Computed values

crystal & symmetry & system & theory & remark & magnetic moment [μ_B/atom] & experimental value \\
\hline
Mn6ZnSn & Pm & at 4 GPa & GGA-PBEsol & - & 0.02 & - \\
orthorhombic intermetallic Fe$_{3}$Co$_{3}$Ni$_{2}$ & Immm & - & HSE & - & 2.05 & - \\
monoclinic vanadium chloride VCl$_{3}$ & C2/m & - & r²SCAN+D3(BJ)+SOC & - & 0.50 & - \\
Ti2Nb2AgCu5 & P4mm & - & GGA-PBEsol & - & 0.05 & - \\
α-NiMoO$_{4}$ & - & under biaxial strain of +2.4% in the (100) plane & B3PW91 & - & 0.33 & - \\
cubic intermetallic Pd$_{2}$CoSn & F-43m & - & HISS & - & 0.47 & - \\
trigonal Sr$_{3}$Fe$_{3}$Si$_{2}$SbO$_{14}$ & P321 & moments aligned ↑↑↓ & WC & - & 0.22 & - \\
RuFe2ZnC & P4/mmm & +2.4% uniaxial strain along [001] & mBEEF & - & 0.84 & - \\
tetragonal beryllium manganese oxide BeMnO$_{2}$ & I-42d & with the lattice vectors of BeCdO$_{2}$ & TM & - & 1.25 & - \\
tetragonal intermetallic MnPd$_{3}$Ni$_{4}$ & I4/mmm & - & HSE & - & 1.05 & - \\
TiVSTe3 & P3m1 & on the lattice of TiTaSTe3 & optB86b-vdW & - & 0.21 & - \\
rhombohedral holmium potassium selenide HoKSe$_{2}$ & R-3m & - & r²SCAN & - & 1.00 & - \\
KRuF2Cl2 & P4/mmm & - & mBEEF & - & 0.17 & - \\
monoclinic CrSBr & C2/m & - & r²SCAN+rVV10 & - & 1.00 & CrSBr (orthorhombic layered van der Waals, Pmmn): saturation moment per atom 0.9167 μB (single crystal, in a saturating field, magnetization) \\
orthorhombic tantalum iron boride TaFeB & Cmcm & under 8 GPa pressure & r²SCAN+rVV10 & - & 0.70 & - \\
triclinic Ni$_{3}$As$_{2}$O$_{8}$ & P-1 & - & GGA-PBEsol & doubtful: two programs disagree under PBEsol & 0.31 & - \\
rhombohedral calcium nickel titanium oxide Ca$_{3}$NiTiO$_{6}$ & R-3c & with the lattice vectors of Ca$_{3}$NiMnO$_{6}$ & HSE & - & 0.18 & - \\
NbCo2Ir & Fm-3m & on the lattice of NbCo2Al & AM05+SOC & - & 0.46 & - \\
tetragonal intermetallic Sc$_{3}$Cu$_{4}$ & I4/mmm & under biaxial strain of +1.6% in the (001) plane & GAM & - & 0.08 & - \\
Fe4STe3 & P4mm & +4.5% biaxial strain in the (001) plane, other dimensions held & LDA & - & 0.58 & - \\
Cr2FeNi3 & P4/mmm & - & HSE & - & 1.13 & - \\
orthorhombic intermetallic Fe$_{5}$Ir & Cmmm & - & GGA-PBEsol & - & 2.16 & - \\
rhombohedral potassium samarium oxide KSmO$_{2}$ & R-3m & [11-20] axis strained uniaxially by +0.75% & GGA-PBEsol & - & 1.25 & - \\
monoclinic intermetallic Co$_{2}$Pt$_{2}$NiAl & C2/m & [001] axis strained uniaxially by +3% & MS-B86bl & doubtful: the cells may be in different spin or electronic states, so their differences needn't come from the stated change & 0.70 & - \\